{"formula": "rocksalt AlAs", "sg": "Fm-3m, cubic", "xc": "MACE-MPA-0 (machine-learned potential)", "G_VRH [GPa]": 38.17, "Hill Young's modulus E_H [GPa]": 99.12, "c11 [GPa]": 152.7, "c12 [GPa]": 46.65, "c44 [GPa]": 30.57, "Poisson's ratio from the Hill-averaged bulk and shear moduli": 0.298, "measured": "AlAs (F-43m): shear modulus = 44 GPa, Young's modulus = 116 GPa; AlAs (zincblende, F-43m): Poisson's ratio = 0.3"}
{"formula": "OsSnSe", "sg": "Pmn21, orthorhombic", "xc": "vdW-DF-cx", "G_VRH [GPa]": 83.48, "Hill Young's modulus E_H [GPa]": 205.9, "Poisson's ratio from the Hill-averaged bulk and shear moduli": 0.233, "speed of sound (longitudinal, polycrystalline) [km/s]": 4.740, "speed of sound (shear waves, polycrystal) [km/s]": 2.796}
{"formula": "NbVC2", "sg": "P4/mmm, tetragonal", "xc": "MACE-MPA-0 (machine-learned potential)", "G_VRH [GPa]": 175.8, "Hill Young's modulus E_H [GPa]": 442.7, "c11 [GPa]": 521.8, "c12 [GPa]": 260.0, "c13 [GPa]": 134.8, "c33 [GPa]": 650.6}
{"formula": "HfSn2GeO8", "sg": "Cm, monoclinic", "xc": "SevenNet-0 (machine-learned potential)", "G_VRH [GPa]": 47.83, "Hill Young's modulus E_H [GPa]": 129.8, "Poisson's ratio from the Hill-averaged bulk and shear moduli": 0.357, "speed of sound (longitudinal, polycrystalline) [km/s]": 5.808, "speed of sound (shear waves, polycrystal) [km/s]": 2.741, "θ_D from the mean sound velocity [K]": 386.6}
{"formula": "ordered Sn0.5Ge0.25Si0.25O2", "sg": "C2, monoclinic", "xc": "DFT (PBEsol)", "G_VRH [GPa]": 12.66, "Hill Young's modulus E_H [GPa]": 25.17}
{"formula": "HfZr2N3", "sg": "C2/m, monoclinic", "xc": "SevenNet-0 (machine-learned potential)", "G_VRH [GPa]": 98.66, "Hill Young's modulus E_H [GPa]": 263.7, "Poisson's ratio from the Hill-averaged bulk and shear moduli": 0.336, "speed of sound (longitudinal, polycrystalline) [km/s]": 6.588, "speed of sound (shear waves, polycrystal) [km/s]": 3.272, "θ_D from the mean sound velocity [K]": 476.2}
{"formula": "CoAl2", "sg": "P-3m1, trigonal", "xc": "EAM (force field)", "remark": "doubtful: it relaxed to a cell whose proportions differ from the given one's by over 8%", "G_VRH [GPa]": 43.68, "Hill Young's modulus E_H [GPa]": 113.4, "c11 [GPa]": 156.1, "c12 [GPa]": 64.94, "c13 [GPa]": 57.63, "c33 [GPa]": 168.8}
{"formula": "CdHg4S5", "sg": "I-4m2", "xc": "r2SCAN meta-GGA", "G_VRH [GPa]": 15.02, "Hill Young's modulus E_H [GPa]": 41.54, "c11 [GPa]": 85.18, "c12 [GPa]": 38.48, "c13 [GPa]": 53.59, "c33 [GPa]": 68.86}
{"formula": "ordered Sc0.5Ga0.25Al0.25N", "sg": "P3m1, trigonal", "xc": "PET-OMAD-S+D3(BJ) (machine-learned potential)", "G_VRH [GPa]": 58.92, "Hill Young's modulus E_H [GPa]": 157.9, "c11 [GPa]": 258.9, "c12 [GPa]": 123.2, "c13 [GPa]": 129.2, "c33 [GPa]": 205.5}
{"formula": "cubic PbZrO3", "sg": "Pm-3m, cubic", "case": "Pm-3m starting model", "xc": "DFT (PBE)", "G_VRH [GPa]": 77.60, "Hill Young's modulus E_H [GPa]": 199.7, "ΔE (vs. I4/m phase) [meV atom⁻¹]": 12.92, "Poisson's ratio from the Hill-averaged bulk and shear moduli": 0.287, "speed of sound (longitudinal, polycrystalline) [km/s]": 5.753}
{"formula": "RbLiSO4", "sg": "P63, hexagonal", "xc": "DFT (PBE)", "G_VRH [GPa]": 18.29, "Hill Young's modulus E_H [GPa]": 46.52, "c11 [GPa]": 53.00, "c12 [GPa]": 24.27, "c13 [GPa]": 21.11}
{"formula": "trigonal Te", "sg": "P3121, trigonal", "xc": "PBE+D3(BJ)", "G_VRH [GPa]": 23.76, "Hill Young's modulus E_H [GPa]": 58.51, "c11 [GPa]": 54.51, "c12 [GPa]": 12.13, "c13 [GPa]": 33.27, "c33 [GPa]": 86.68, "measured": "shear modulus = 15.7 GPa (291 K), Young's modulus = 41 GPa, C11 = 32.57 GPa (single crystal), C12 = 8.45 GPa (single crystal), C13 = 24.9 GPa (single crystal), C33 = 72.2 GPa (trigonal, adiabatic)"}
{"formula": "CoNi4Si10", "sg": "R-3m, rhombohedral", "xc": "MACE-MPA-0 (machine-learned potential)", "G_VRH [GPa]": 55.77, "Hill Young's modulus E_H [GPa]": 151.1, "c11 [GPa]": 255.4, "c12 [GPa]": 136.8, "c13 [GPa]": 127.8, "c33 [GPa]": 265.6}
{"formula": "KHg4As3", "sg": "P4/mmm", "xc": "PET-OMat-S (machine-learned potential)", "remark": "doubtful: it relaxed to a cell whose proportions differ from the given one's by over 8%", "G_VRH [GPa]": 5.41, "Hill Young's modulus E_H [GPa]": 15.41, "c11 [GPa]": 41.48, "c12 [GPa]": 30.17, "c13 [GPa]": 30.22, "c33 [GPa]": 42.03}
{"formula": "VCr7N8", "sg": "P3m1, trigonal", "xc": "SevenNet-0 (machine-learned potential)", "remark": "doubtful", "G_VRH [GPa]": 125.9, "Hill Young's modulus E_H [GPa]": 326.7, "c11 [GPa]": 371.2, "c12 [GPa]": 193.5, "c13 [GPa]": 171.8, "c33 [GPa]": 658.0}
{"formula": "CuIn2PS2", "sg": "I-4m2", "xc": "DFT (PBEsol)", "remark": "doubtful", "G_VRH [GPa]": 27.13, "Hill Young's modulus E_H [GPa]": 72.25, "c11 [GPa]": 121.0, "c12 [GPa]": 36.92, "c13 [GPa]": 59.63, "c33 [GPa]": 90.22}
{"formula": "HfTi2NbN4", "sg": "P2/m, monoclinic", "xc": "PET-OMat-S (machine-learned potential)", "G_VRH [GPa]": 135.9, "Hill Young's modulus E_H [GPa]": 347.7, "Poisson's ratio from the Hill-averaged bulk and shear moduli": 0.280, "speed of sound (longitudinal, polycrystalline) [km/s]": 7.286, "speed of sound (shear waves, polycrystal) [km/s]": 4.031, "θ_D from the mean sound velocity [K]": 610.5}
{"formula": "HfSSe", "sg": "P3m1, trigonal", "xc": "PBE+D3(BJ)", "G_VRH [GPa]": 27.36, "Hill Young's modulus E_H [GPa]": 66.23, "c11 [GPa]": 131.9, "c12 [GPa]": 25.45, "c13 [GPa]": 8.74}
{"formula": "B2 FeRh", "sg": "Pm-3m", "xc": "MACE-MPA-0 (machine-learned potential)", "G_VRH [GPa]": 59.69, "Hill Young's modulus E_H [GPa]": 162.8, "c11 [GPa]": 229.7, "c12 [GPa]": 182.6, "c44 [GPa]": 109.2, "Poisson's ratio from the Hill-averaged bulk and shear moduli": 0.363, "measured": "Young's modulus = 170 GPa (measured Young's modulus)"}
{"formula": "Ge", "xc": "r2SCAN+rVV10", "G_VRH [GPa]": 54.87, "Hill Young's modulus E_H [GPa]": 132.5, "c11 [GPa]": 129.1, "c12 [GPa]": 48.52, "c44 [GPa]": 67.45, "measured": "shear modulus = 55 GPa (polycrystal, 298 K), Young's modulus = 131.1 GPa (298 K), C11 = 128.53 GPa (single crystal, 293 K, high purity), C12 = 48.3 GPa (single crystal, 300 K), C44 = 68.16 GPa"}
{"formula": "ordered In0.5Ga0.5P0.5Sb0.5", "sg": "P3m1, trigonal", "case": "lattice fixed to that of InGaAsSb", "xc": "PET-OMAD-S (machine-learned potential)", "G_VRH [GPa]": 26.15, "Hill Young's modulus E_H [GPa]": 65.03, "c11 [GPa]": 78.98, "c12 [GPa]": 28.22, "c13 [GPa]": 18.66, "c33 [GPa]": 91.46}
{"formula": "rutile (TiO2)", "xc": "r2SCAN meta-GGA", "G_VRH [GPa]": 118.8, "Hill Young's modulus E_H [GPa]": 304.9, "c11 [GPa]": 290.5, "c12 [GPa]": 199.6, "c13 [GPa]": 164.5, "measured": "shear modulus = 115 GPa (rutile), Young's modulus = 283 GPa (rutile, ceramic), C11 = 284.2 GPa (rutile, single crystal, 100 K), C12 = 176 GPa (rutile, single crystal, 293 K), C13 = 150 GPa (rutile)"}
{"formula": "Cu2InScO4", "sg": "P2/m, monoclinic", "xc": "MACE-MPA-0+D3(BJ) (machine-learned potential)", "G_VRH [GPa]": 35.90, "Hill Young's modulus E_H [GPa]": 98.64, "Poisson's ratio from the Hill-averaged bulk and shear moduli": 0.374, "speed of sound (longitudinal, polycrystalline) [km/s]": 5.734, "speed of sound (shear waves, polycrystal) [km/s]": 2.574, "θ_D from the mean sound velocity [K]": 363.6}
{"formula": "zinc-blende SnC", "sg": "F-43m", "xc": "PET-MAD-S 1.6 (machine-learned potential)", "G_VRH [GPa]": 85.02, "Hill Young's modulus E_H [GPa]": 210.5, "c11 [GPa]": 202.8, "c12 [GPa]": 99.52, "c44 [GPa]": 118.8}
{"formula": "GaP", "sg": "R-3m, rhombohedral", "xc": "DFT (PBE)", "G_VRH [GPa]": 49.93, "Hill Young's modulus E_H [GPa]": 120.7, "c11 [GPa]": 138.3, "c12 [GPa]": 36.81, "c13 [GPa]": 24.56, "measured": "GaP (F-43m): shear modulus = 56.5 GPa, Young's modulus = 140 GPa"}
{"formula": "fcc Mg", "xc": "EAM (force field)", "G_VRH [GPa]": 18.25, "Hill Young's modulus E_H [GPa]": 47.23, "ΔE (vs. P63/mmc phase) [meV atom⁻¹]": 6.11, "Poisson's ratio from the Hill-averaged bulk and shear moduli": 0.294, "speed of sound (longitudinal, polycrystalline) [km/s]": 5.928, "speed of sound (shear waves, polycrystal) [km/s]": 3.203, "measured": "Mg (P63/mmc): Poisson's ratio = 0.29 (>99% pure), longitudinal speed of sound = 5.7 km/s (298 K), transverse speed of sound = 3.1 km/s (293 K); Mg (hcp, P63/mmc): Young's modulus = 45 GPa (298 K); Mg (hexagonal, P63/mmc): shear modulus = 17.7 GPa"}
{"formula": "LiIn", "sg": "Pm-3m, cubic", "xc": "DFT (PBE)", "G_VRH [GPa]": 21.25, "Hill Young's modulus E_H [GPa]": 52.04, "c11 [GPa]": 42.95, "c12 [GPa]": 25.72, "c44 [GPa]": 38.27, "Poisson's ratio from the Hill-averaged bulk and shear moduli": 0.224}
{"formula": "ordered PbS0.5Se0.5", "sg": "Imma, orthorhombic", "xc": "PET-MAD-S 1.6 (machine-learned potential)", "G_VRH [GPa]": 24.67, "Hill Young's modulus E_H [GPa]": 63.86, "highest phonon frequency at q = 0 for the cell used in the calculation [cm-1]": 200.1, "energy per atom referenced to the Pmm2 atomic arrangement [meV atom⁻¹]": -3.138, "Poisson's ratio from the Hill-averaged bulk and shear moduli": 0.294, "speed of sound (longitudinal, polycrystalline) [km/s]": 3.305}
{"formula": "4H-Ag", "xc": "EAM (force field)", "G_VRH [GPa]": 29.77, "Hill Young's modulus E_H [GPa]": 81.54, "c11 [GPa]": 150.6, "c12 [GPa]": 92.61, "c13 [GPa]": 70.54, "c33 [GPa]": 168.3, "measured": "Ag (fcc, Fm-3m): shear modulus = 30 GPa, Young's modulus = 75.8 GPa"}
{"formula": "In4GaSb2As3", "sg": "R3m", "xc": "PET-MAD-S 1.6 (machine-learned potential)", "G_VRH [GPa]": 24.01, "Hill Young's modulus E_H [GPa]": 62.12, "c11 [GPa]": 82.83, "c12 [GPa]": 33.42, "c13 [GPa]": 29.71, "c33 [GPa]": 101.1}
{"formula": "BaSnTi2O6", "sg": "Pmm2", "xc": "DFT (PBEsol)", "G_VRH [GPa]": 48.24, "Hill Young's modulus E_H [GPa]": 119.3, "Poisson's ratio from the Hill-averaged bulk and shear moduli": 0.236, "speed of sound (longitudinal, polycrystalline) [km/s]": 4.940, "speed of sound (shear waves, polycrystal) [km/s]": 2.903}
{"formula": "RbKMnF4", "sg": "I4mm", "xc": "SevenNet-0+D3(BJ) (machine-learned potential)", "G_VRH [GPa]": 18.78, "Hill Young's modulus E_H [GPa]": 48.56, "c11 [GPa]": 73.63, "c12 [GPa]": 18.98, "c13 [GPa]": 23.40, "c33 [GPa]": 72.81}